rock-salt NaCl (space group Fm-3m) by HSEsol → calculated smallest direct gap 6.399 eV; vs experiment: band gap = 8.8 eV (single crystal, approximate, from Wannier-Mott exciton series limit)
SnPtSe4 (space group C2/m), sheet, 2 layers by HSEsol → calculated smallest direct gap 1.382 eV
Ga5As2Sb3 (space group R3m), (11-20) surface, 8.4 Å film by GGA-PBEsol → calculated smallest direct gap 1.007 eV
(112̄0) CuPt-ordered In₀.₅Ga₀.₅Sb surface (space group R3m), 9.1-Å-thick slab by r²SCAN → calculated smallest direct gap 1.016 eV; vs experiment: bulk In0.5Ga0.5Sb (alloy, F-43m): band gap = 0.34 eV
PbCd₂S₃ (space group Imm2) by HSE06@PBE → calculated smallest direct gap 2.545 eV
InGa2AlS6 (space group Cm) by revPBE+D3(BJ) → calculated smallest direct gap 1.276 eV
(112̄0) ordered Ga₀.₅Al₀.₅N surface (space group P3m1), 9.4-Å-thick slab by revPBE → calculated smallest direct gap 2.485 eV
BaTeO₃ (space group P2₁/m) by GGA-PBEsol → calculated smallest direct gap 2.518 eV; vs experiment: smallest direct gap = 3.8 eV (powder, diffuse reflectance)
galena (PbS) (space group Fm-3m) by optB86b-vdW → calculated smallest direct gap 0.294 eV; vs experiment: smallest direct gap = 0.41 eV (rocksalt, 300 K, direct)
GeBiSbTe₄ (space group R3m) by r2SCAN+rVV10 → calculated smallest direct gap 0.453 eV; vs experiment: GeBiSbTe4 (trigonal, R-3m): band gap = 0.2 eV
o-SiP, 2D sheet, 2-layer slab by PBE+D3 → calculated smallest direct gap 1.589 eV; vs experiment: bulk SiP (Cmc21): band gap = 1.71 eV
beta-HfNI, 2D sheet, 1-layer by HSE03 → calculated smallest direct gap 2.771 eV
Sn2PtS2Se4 (space group Cm), sheet, 1 layer by rev-vdW-DF2 → calculated smallest direct gap 1.206 eV
GaSe (space group P6̄m2) by HSE06@PBE → calculated smallest direct gap 1.496 eV; vs experiment: smallest direct gap = 2.13 eV (10 K, quoted from Cingolani 1988)
(1 1 0) B1 SrSe surface, 6.6-Å-thick slab by GGA-PBEsol → calculated smallest direct gap 1.122 eV; vs experiment: bulk SrSe (NaCl type, Fm-3m): smallest direct gap = 4.47 eV (single crystal, 2 K, direct gap at X point)
BiSbS₃ (space group P2₁/m) by PBEsol+D3(BJ) → calculated smallest direct gap 0.385 eV